First-principles data

## Ga2NP (No. 8), +2% [100] uniaxial strain
LDA results
density of states within about 0.4 eV of the Fermi level: 0.025 states/eV per atom

## NaVO2 (No. 12)
AM05 results
density of states within about 0.4 eV of the Fermi level: 0.593 states/eV per atom
largest spin moment on one atom: 1.555 μB
experimental value: ordered moment 0.98 μB (powder, for V)

## Pb3SiS8 (No. 166)
LDA results
density of states within about 0.4 eV of the Fermi level: 0.336 states/eV per atom

## ordered Ta0.5Nb0.5C (No. 123)
PBEsol results
density of states within about 0.4 eV of the Fermi level: 0.333 states/eV per atom
energy relative to the R-3m order: 1.128 meV/atom